First-principles data

Calculations on AsO2 (Pnma) with derived from HSE06, and from the study of self-trapping (r²SCAN+rVV10, with the carrier's self-interaction removed), with any spin-orbit correction yield a computed band gap (including any spin-orbit correction) minus the self-trapped hole level depth of 2.89 eV.
With r2SCAN, we obtain for Al₄GaSc₅ZnO₁₆ (P2/m, No. 10) a surface energy weighted by Wulff facet area fractions of 0.67 J/m^2, a percentage area of the main crystallographic form in the equilibrium habit of 65 %, a flatness of the Wulff construction of 3.29, an equilibrium crystal shape (ECS) elongation of 1.06, a degree of sphericity of the equilibrium crystal habit of 0.69 and a nanoparticle formation energy (size 5 nm) of -3.232 eV/atom.
With r2SCAN, we obtain for CaO3 (Aea2) a modulus of elasticity in shear of 29 GPa and a modulus of elasticity of 78 GPa.
Calculations on CuSiO₃ (P-1, No. 2) with r²SCAN+U+rVV10 (remark: the magnetic order is undecided) yield a magnetic moment per atom of 0.00 μB per atom.
Calculations on Pt₄Pd₅Cr₂Mg(001) (P4/mmm, No. 123) with r2SCAN (remark: on the MgPd side of (001), C next to Pd, O to Mg and Pd) yield a dissociative adsorption barrier of gas-phase CO₂ (r2SCAN) of 0.17 eV, a dissociation barrier of adsorbed CO₂ (r2SCAN) of 0.98 eV, a transition-state (TS) energy for CO₂ splitting at the r2SCAN level of 0.17 eV and a r2SCAN energy of CO₂ fragments coadsorbed on neighboring sites of -0.48 eV.
Calculations on AuNb₂C (R-3m, No. 166) with r2SCAN yield a formation energy of -0.46 eV/atom.
With r2SCAN, we obtain for OsHf₂Si₂ (C2/m, No. 12) a volumetric mass density of 12.11 g cm⁻³, an energy relative to competing phases of 46 meV per atom, an atomisation energy per atom of 6.88 eV/atom and a density of states at the Fermi level of 0.30 per eV per atom.
With r2SCAN, we obtain for K2AuTaO4 (P4/mmm) a formation energy of -2.19 eV/atom.
With r2SCAN, we obtain for Pa₃ThY₃Ge₂Si₁₁ (Pm, No. 6) a formation energy of -0.60 eV/atom.
Calculations on Mo₃Ca₂O₈ (R3m, No. 160) with HSE06 yield a magnetic moment per atom of 0.00 μB per atom.
Calculations on Sc5Ir4Ga (Cmmm) with r2SCAN yield a modulus of elasticity in shear of 75 GPa and a modulus of elasticity of 194 GPa.
With r²SCAN+rVV10, we obtain for ZrBa₂O₄ (Pnma, No. 62) a mean atomic volume of 19.1 A^3/atom. Experimentally, ZrBa2O4 (I4/mmm) has a volume of 17.16 Å³/atom (diffraction).
Calculations on Pt₂Ir₆B₈IBr₂ (P-1, No. 2) with r2SCAN yield a bulk modulus B0 of 45 GPa.
With r2SCAN, we obtain for GaPd₂AgSe₄ (Pmmn, No. 59) a formation energy of -0.39 eV/atom.
With r2SCAN, we obtain for Th₂NaS₃ (P-3m1, No. 164) a magnetic moment per atom of 0.00 μB per atom.
Calculations on LaIr3 (R-3m) with r2SCAN yield a formation energy of -0.58 eV/atom.
Calculations on cubic Laves phase Ir₂Nd with r2SCAN yield a volumetric mass density of 15.70 g cm⁻³, an energy relative to competing phases of -124 meV per atom and a density of states at the Fermi level of 0.40 per eV per atom.
Calculations on TcAlSi₂₃O₄₇ (P1, No. 1) with r2SCAN yield a mean atomic volume of 12.9 A^3/atom.
With r2SCAN, we obtain for NaGdZn6V16O48 (C2) a mean atomic volume of 11.3 A^3/atom.
With r²SCAN+rVV10, we obtain for ZnGd₃O (Pm-3m, No. 221) a largest atomic magnetic moment of 7.03 μ_B, a magnetization of 0.00 T, an abs((N_↑ − N_↓)/(N_↑ + N_↓)) at EF of 0.00 % and an energy change from FM to the most stable non-FM ordering of -15 meV per magnetic atom.
Calculations on Ac₄Si₂AsO₈Br (P2₁/m, No. 11) with r²SCAN+rVV10 yield a volumetric mass density of 7.41 g cm⁻³ and an atomisation energy per atom of 6.56 eV/atom.
Calculations on β-In₂Se₃ with r²SCAN+rVV10 yield a magnetic moment per atom of 0.00 μB per atom.
With r2SCAN, we obtain for a neutral C vacancy in HfNb2C2 (R-3m) (C-rich) a formation energy E_f of 2.63 eV.
Calculations on the (101) surface of PrNi2Sb2 (P4/nmm) (no spin) with r2SCAN yield a work function Φ of 3.38 eV.